DFT results

Q: What does DFT (PBE) give for columbite-type magnesium niobate (remark: of the electrons alone, at long wavelengths)?
A: The refractive index (RI) is 2.20 and the optical anisotropy Δn is 0.219.

Experiment gives Ba0.6Sr0.4TiO3 (alloy, Pm-3m) a refractive index of 2.25 (film, at 800 nm, Mn-doped).
Task: estimate the r2SCAN meta-GGA result for ordered Ba0.6Sr0.4TiO3 (C2/m, monoclinic) (at the r2SCAN+rVV10 geometry) (remark: of the electrons alone, at long wavelengths).
Answer: refractive index (RI) 2.42 and optical anisotropy Δn 0.00259

In the lab, AgCl (Fm-3m) shows a refractive index of 2.071 (chlorargyrite, at 589 nm).
Task: estimate the HSEsol result for rock-salt AgCl (Fm-3m) (remark: of the electrons alone, at long wavelengths).
Answer: refractive index (RI) 2.10 and optical anisotropy Δn 0.000

Q: What does PBE+D3 give for α-lithium orthoborate (remark: of the electrons alone, at long wavelengths)?
A: The refractive index (RI) is 1.63 and the optical anisotropy Δn is 0.0773.

Q: What does PBE+D3 give for tetragonal spinel lithium zinc niobate (remark: of the electrons alone, at long wavelengths)?
A: The refractive index (RI) is 2.13 and the optical anisotropy Δn is 0.0528.

Experiment gives Na2MoO4 (Fd-3m) a refractive index of 1.714.
Q: What does B3LYP give for sodium molybdate (Fd-3m, cubic) (remark: of the electrons alone, at long wavelengths)?
A: The refractive index (RI) is 1.64 and the optical anisotropy Δn is 0.000.

When CdCr2Se4 (Fd-3m) is measured, the refractive index is 3.02 (spinel, 298 K).
Task: estimate the HSE06 hybrid DFT result for spinel cadmium chromium selenide (r2SCAN+D3 geometry) (remark: on the structure from r²SCAN+D3, of the electrons alone, at long wavelengths).
Answer: refractive index (RI) 2.96 and optical anisotropy Δn 0.000

Task: estimate the RPBE result for BaLa2ZnO5 (I4/mcm, tetragonal) (remark: of the electrons alone, at long wavelengths).
Answer: refractive index (RI) 2.18 and optical anisotropy Δn 0.0230

Task: estimate the revPBE+D3 result for Sr5Nb4O15 (P-3c1, trigonal) (remark: of the electrons alone, at long wavelengths).
Answer: refractive index (RI) 2.20 and optical anisotropy Δn 0.152

In experiments on ZnS (phase not stated), the refractive index is 2.356 (Ag-activated). In experiments on ZnS (wurtzite, P63mc), the size of the birefringence is 0.004 (single crystal, at 1400 nm).
Task: estimate the r2SCAN meta-GGA result for wurtzite zinc(II) sulfide (P63mc, hexagonal) (at the r2SCAN+rVV10 geometry) (remark: of the electrons alone, at long wavelengths).
Answer: refractive index (RI) 2.32 and optical anisotropy Δn 0.0242

Measurements on KMgF3 (Pm-3m) find a refractive index of 1.392 (at 589 nm).
Task: estimate the r2SCANh result for parascandolaite (potassium magnesium trifluoride) (remark: of the electrons alone, at long wavelengths).
Answer: refractive index (RI) 1.41 and optical anisotropy Δn 0.000

In experiments on KF (Fm-3m), the refractive index is 1.362 (carobbiite, at 589 nm).
Task: estimate the PBE0 result for rock-salt potassium fluoride (remark: of the electrons alone, at long wavelengths).
Answer: refractive index (RI) 1.37 and optical anisotropy Δn 0.000

Experimentally, BeAlSiO4(OH) (P21/c) has a refractive index of 1.655 (euclase, single crystal, at 589 nm, single value) and a size of the birefringence of 0.019 (euclase, single crystal, at 589 nm).
Task: estimate the BLYP result for BeAlSiO4(OH) (P21/c, monoclinic) (remark: of the electrons alone, at long wavelengths).
Answer: refractive index (RI) 1.68 and optical anisotropy Δn 0.0190

Measurements on Bi12GeO20 (I23) find a refractive index of 2.55.
Task: estimate the HSEsol result for Bi12GeO20 (I23) (remark: of the electrons alone, at long wavelengths).
Answer: refractive index (RI) 2.33 and optical anisotropy Δn 0.000

Q: What does PBE0 give for BaTe4O9 (C2/c, monoclinic) (remark: of the electrons alone, at long wavelengths)?
A: The refractive index (RI) is 1.94 and the optical anisotropy Δn is 0.178.

Q: What does RPBE give for Ruddlesden-Popper strontium orthotitanate (remark: of the electrons alone, at long wavelengths)?
A: The refractive index (RI) is 2.22 and the optical anisotropy Δn is 0.0727.

Experiment gives NiO (Fm-3m) a refractive index of 2.26 (298 K, in the visible) and a size of the birefringence of 0.003 (at 590 nm, thin layer, single antiferromagnetic domain below Néel temperature, optic axis [111], approximate).
Q: What does revPBE+D3 give for nickel monoxide (Fm-3m, cubic) (remark: D3 may have made this false; of the electrons alone, at long wavelengths)?
A: The refractive index (RI) is 3.99 and the optical anisotropy Δn is 0.000.

Task: estimate the revPBE result for orthorhombic perovskite terbium orthoferrite (remark: of the electrons alone, at long wavelengths).
Answer: refractive index (RI) 3.19 and optical anisotropy Δn 0.161

Experimentally, LiCl (Fm-3m) has a refractive index of 1.662 (NaCl type, at 589 nm, 291 K).
Task: estimate the r2SCAN with independent particles and HSE06's gap, at long wavelengths result for rock-salt lithium chloride (based on the r2SCAN crystal structure).
Answer: refractive index (RI) 1.71 and optical anisotropy Δn 0.000

Task: estimate the r2SCAN+U+rVV10 with independent particles and r2SCAN+U+rVV10's gap, at long wavelengths result for FeBr2 (P-3m1) (on the r2SCAN+U+rVV10 structure).
Answer: refractive index (RI) 2.07 and optical anisotropy Δn 0.101

In experiments on TlCl (Pm-3m), the refractive index is 2.247 (cubic, at 589 nm).
Task: estimate the DFT (PBEsol) result for CsCl-type thallous chloride (remark: of the electrons alone, at long wavelengths).
Answer: refractive index (RI) 2.42 and optical anisotropy Δn 0.000

Q: What does r2SCAN with independent particles and HSE06's gap, at long wavelengths give for magnesium thiogallate (C2/c, monoclinic) (based on the r2SCAN crystal structure)?
A: The refractive index (RI) is 2.28 and the optical anisotropy Δn is 0.0556.

Q: What does HSE06 hybrid DFT give for terbium manganite (Pnma, orthorhombic) (geometry optimized at the r²SCAN-D4 level) (remark: on the structure from r²SCAN+D4, of the electrons alone, at long wavelengths)?
A: The refractive index (RI) is 2.22 and the optical anisotropy Δn is 0.0913.

Measurements on ZnGa2O4 (Fd-3m) find a refractive index of 1.948 (spinel, single crystal, at 600 nm, ellipsometry).
Task: estimate the r2SCAN+D3 result for spinel ZnGa2O4 (Fd-3m) (remark: of the electrons alone, at long wavelengths).
Answer: refractive index (RI) 1.96 and optical anisotropy Δn 0.000

Experimentally, ZnO (P63mc) has a refractive index of 2.01 (approximate) and a size of the birefringence of 0.016 (zincite, at 589 nm, natural crystal, 99.63% ZnO).
Task: estimate the r2SCAN with independent particles and G0W0's gap, at 589 nm result for wurtzite zinc(II) oxide (based on the r2SCAN crystal structure).
Answer: refractive index (RI) 1.99 and optical anisotropy Δn 0.00787

Task: estimate the HSE06 hybrid DFT result for brown phase BaNd2CuO5 (based on the r2SCAN crystal structure) (remark: on the structure from r²SCAN, of the electrons alone, at long wavelengths).
Answer: refractive index (RI) 2.11 and optical anisotropy Δn 0.0240

Task: estimate the RPBE result for strontium gallate (P21/c, monoclinic) (remark: of the electrons alone, at long wavelengths).
Answer: refractive index (RI) 1.83 and optical anisotropy Δn 0.0459

When CaMg(CO3)2 (R-3) is measured, the refractive index is 1.626 (dolomite, single crystal, at 589 nm, mean of the principal indices) and the size of the birefringence is 0.179 (dolomite, at 589 nm, uniaxial negative).
Q: What does r2SCAN meta-GGA give for dolomite calcium magnesium carbonate (R-3, rhombohedral) (at the r2SCAN+rVV10 geometry) (remark: of the electrons alone, at long wavelengths)?
A: The refractive index (RI) is 1.63 and the optical anisotropy Δn is 0.173.

As measured, Cr2O3 (R-3c) has a refractive index of 2.551 (hexagonal, at 589 nm).
Task: estimate the HSE06 hybrid DFT result for chromic oxide (R-3c, rhombohedral) (r2SCAN+D3 geometry) (remark: on the structure from r²SCAN+D3, of the electrons alone, at long wavelengths).
Answer: refractive index (RI) 2.30 and optical anisotropy Δn 0.0446

Task: estimate the HSE06 hybrid DFT result for Ba3NiTa2O9 (P-3m1) (on the r2SCAN+U structure) (remark: on the structure from r²SCAN+U, of the electrons alone, at long wavelengths).
Answer: refractive index (RI) 2.08 and optical anisotropy Δn 0.0148

In experiments on CaFeSi2O6 (C2/c), the refractive index is 1.733 (powder, white light) and the size of the birefringence is 0.025 (hedenbergite, single crystal, at 589 nm, natural mineral, gamma minus alpha).
Q: What does HSE06 hybrid DFT give for CaFeSi2O6 hedenbergite (geometry: r2SCAN+U) (remark: on the structure from r²SCAN+U, of the electrons alone, at long wavelengths)?
A: The refractive index (RI) is 1.73 and the optical anisotropy Δn is 0.0289.

Task: estimate the B3LYP result for cubic perovskite BZO (remark: of the electrons alone, at long wavelengths).
Answer: refractive index (RI) 2.05 and optical anisotropy Δn 0.000